DFT results

At the HSE06+D3 level, Cd7(SH)S6Cl in No. 11 shows a volume of 24 Å³ per atom. At the r2SCAN level, AuTaS3 in No. 63 shows a volume of 19 Å³ per atom. At the r2SCAN level, Sn5(PO4)6 in No. 146 shows a volume of 13 Å³ per atom. At the r2SCAN level, TiWC2 in R-3m shows a volume of 10 Å³ per atom. At the r2SCAN level, Mn3C2 in No. 167 shows a volume of 10 Å³ per atom. At the optB88-vdW level, WSbAsSe2 in P312 shows a volume of 26 Å³ per atom. According to r2SCAN, CaTb3Y12N16 in Im-3m has a volume of 15 Å³ per atom. At the r2SCAN level, Ni2Pt in Immm shows a volume of 12 Å³ per atom. At the r2SCAN level, Mn2Cr5SbO12 in No. 164 shows a volume of 11 Å³ per atom. According to r2SCAN, Bi12BO20 in No. 197 has a volume of 15 Å³ per atom. At the r2SCAN level, BaPtGe in No. 198 shows a volume of 26 Å³ per atom. In experiments on it, the volume is 25.59 Å³/atom (diffraction). At the HSE06 level, NaYMnWO6 in No. 7 shows a volume of 12 Å³ per atom. According to r2SCAN, Fe4GaAl5 in No. 47 has a volume of 13 Å³ per atom. At the r²SCAN+rVV10 level, TiGe2F8 in No. 14 shows a volume of 13 Å³ per atom. According to r2SCAN, Li2CdSiO4 in No. 121 has a volume of 11 Å³ per atom. Measurements on Li2CdSiO4 (Pnma) find a volume of 11.11 Å³/atom (diffraction). According to r2SCAN, Pt5Si4 in No. 11 has a volume of 15 Å³ per atom. At the PBEsol level, CaYNi2Ga2 in No. 99 shows a volume of 19 Å³ per atom. According to HSE06, Mg4Ni3O8 in I4/mmm has a volume of 10 Å³ per atom. According to r²SCAN+rVV10, Li2Ge(OH)6 in P-3 has a volume of 7 Å³ per atom. According to HSE06, Ge11S2 in No. 63 has a volume of 26 Å³ per atom. According to r2SCAN, CsLa2Ir2Si7 in No. 63 has a volume of 21 Å³ per atom. According to r2SCAN, CuNbO3 in No. 2 has a volume of 14 Å³ per atom. Experimentally, CuNbO3 (C2/m) has a volume of 13.54 Å³/atom (diffraction). According to PBEsol, IrAl6 in No. 63 has a volume of 16 Å³ per atom. According to r2SCAN, CaGe38TcTe8Se32 in No. 1 has a volume of 25 Å³ per atom. According to r2SCAN, ThTc3B2 in No. 191 has a volume of 14 Å³ per atom. At the r2SCAN level, Y2IrO6 in P21/c shows a volume of 13 Å³ per atom. At the r²SCAN+rVV10 level, cadmium tin arsenide in No. 65 shows a volume of 30 Å³ per atom. According to r2SCAN, CrB-type ThCo has a volume of 20 Å³ per atom. In the lab, it shows a volume of 21.16 Å³/atom (diffraction). According to r²SCAN+rVV10, Sr3P2H4 in R-3m has a volume of 20 Å³ per atom. According to PBE0, GaTaO4 in I41md has a volume of 11 Å³ per atom. According to r2SCAN, Li4Sc3Zr7Ir8Cu3Sn6Sb4 in Pm has a volume of 19 Å³ per atom. According to r2SCAN, Sc3C2Br in No. 164 has a volume of 16 Å³ per atom.